First-principles data

compound & symmetry & system & functional & remark & result & expt. \\
\hline
ZnIn$_{3}$AsSe$_{4}$ & P1 & electrons & HSE06 with spin–orbit coupling & - & Seebeck coefficient at 600 K (doping 1e+18 per cm³) -325 μV/K; Seebeck coefficient at 600 K (doping 1e+19 per cm³) -148 μV/K; Seebeck coefficient at 600 K (doping 1e+20 per cm³) -46 μV/K & - \\
Ca$_{2}$ZnN$_{2}$ & I4/mmm & - & r2SCAN with spin–orbit coupling & The undoped crystal's own electrons and holes change the coefficient by 10 μV/K or more up to 10¹⁹ per cm³ at 900 K, and the second set's often at heavier doping and lower temperature too. Those values hang on the gap, and on giving electrons and holes the same relaxation time. r2SCAN usually makes a gap too narrow. HSE06 gives these bands a gap of 1.63 eV & undoped Seebeck coefficient (600 K) 20 μV/K; undoped Seebeck coefficient (900 K) 9 μV/K & - \\
Sr$_{4}$GaSi$_{3}$ & Pmm2 & - & DFT (r2SCAN) & - & superconducting temperature at other mu star (0.10) 0.00 K; superconducting temperature at other mu star (0.16) 0.00 K & - \\
YMgInS$_{4}$ & Imma & - & HSE06 with spin–orbit coupling & - & undoped Seebeck coefficient (a, 900 K) -676 μV/K; undoped Seebeck coefficient (b, 900 K) -643 μV/K; undoped Seebeck coefficient (c, 900 K) -635 μV/K & - \\
sodium acid fluoride & R$\bar{3}$m & - & DFT (r2SCAN) & - & mean phonon frequency (Na) 201 cm-1; mean phonon frequency (H) 1298 cm-1; mean phonon frequency (F) 265 cm-1 & - \\
disodium molybdate & Fd$\bar{3}$m & at 600 K & DFT (r2SCAN) & - & lattice thermal conductivity 1.6 W/(m K); isotopically pure lattice thermal conductivity 1.6 W/(m K); lattice thermal conductivity in 100 nm grains 1.5 W/(m K); lattice thermal diffusivity 0.55 mm²/s; isochoric heat capacity 2.87 MJ/(m³ K); heat capacity weighted anharmonic linewidth percent of frequency 6.7 & - \\
ordered Hg$_{0.5}$Zn$_{0.5}$Te & Pmn2$_{1}$ & - & r2SCAN+rVV10 & - & energy above hull 8 meV/atom; cohesive energy 2.20 eV/atom; density 6.94 g/cm³; formation energy with spin-orbit coupling -0.344 eV/atom & - \\
K$_{2}$AgAuTe$_{2}$ & P$\bar{6}$m2 & at 300 K & r2SCAN+rVV10 & - & lattice thermal conductivity 1.1 W/(m K); isotopically pure lattice thermal conductivity 1.1 W/(m K); lattice thermal conductivity in 100 nm grains 0.80 W/(m K); lattice thermal diffusivity 0.86 mm²/s; isochoric heat capacity 1.33 MJ/(m³ K); heat capacity weighted anharmonic linewidth percent of frequency 4.5 & - \\
Cd$_{2}$Sn$_{2}$SbP$_{3}$ & C2 & - & r2SCAN+rVV10 and r2SCAN & - & elastic constant (C44) 36.0 GPa; elastic constant (C55) 24.5 GPa; elastic constant (C66) 37.4 GPa; elastic constant (C15) -10.9 GPa; elastic constant (C25) 0.5 GPa; elastic constant (C35) 8.5 GPa & - \\
GdFeO3-type BiRhO$_{3}$ & - & - & r2SCAN with spin–orbit coupling & The undoped crystal's own electrons and holes change the coefficient by 10 μV/K or more up to 10¹⁹ per cm³ at 600 K and up to 10²⁰ at 900 K, and the second set's often at heavier doping and lower temperature too. Those values, of which some even have their sign reversed, hang on the gap, and on giving electrons and holes the same relaxation time. r2SCAN usually makes a gap too narrow. HSE06 gives these bands a gap of 1.65 eV & undoped conductivity over relaxation time (300 K) 4.7e-05 ×10¹⁸ per Ω m s; undoped conductivity over relaxation time (600 K) 0.044 ×10¹⁸ per Ω m s; undoped conductivity over relaxation time (900 K) 0.53 ×10¹⁸ per Ω m s & - \\
dysprosium sesquisulfide & Pnma & at 600 K & DFT (r2SCAN) & - & median speed (heat carriers along the best direction) 1.6 km/s; median lifetime (heat carriers along the best direction) 3.2 ps & - \\
LaSi$_{3}$N$_{5}$ & P2$_{1}$2$_{1}$2$_{1}$ & electrons & r2SCAN with spin–orbit coupling & - & highest power factor over relaxation time (300 K) 6.8 ×10¹⁰ W/(m K² s); highest power factor over relaxation time (600 K) 7.7 ×10¹⁰ W/(m K² s); highest power factor over relaxation time (900 K) 6.8 ×10¹⁰ W/(m K² s) & - \\
chalcopyrite copper indium selenide & - & Cu 2p core level, reference: copper, in space group 225 & DFT (r2SCAN) & - & binding energy from the Fermi level 932.12 eV; binding energy shift -0.58 eV; initial state part of the shift -1.39 eV; screening part of the shift 0.81 eV & - \\
V$_{5}$S$_{4}$ & I4/m & - & DFT (r2SCAN) & - & volume 14.8 Å³/atom & volume = 14.47 Å³/atom (diffraction) \\
Ba$_{4}$O$_{3}$F$_{2}$ & C2/m & - & DFT (r2SCAN) & - & highest phonon frequency 411 cm-1; highest longitudinal phonon frequency at gamma 411 cm-1; mean phonon frequency 172 cm-1; Debye temperature of the mean phonon frequency 330 K; widest phonon gap 0 cm-1; zero point energy 32.0 meV/atom & - \\
GeVO4 & Cmmm & - & PBEsol+U & without LO-TO splitting & highest zone-center phonon 800 cm-1 & - \\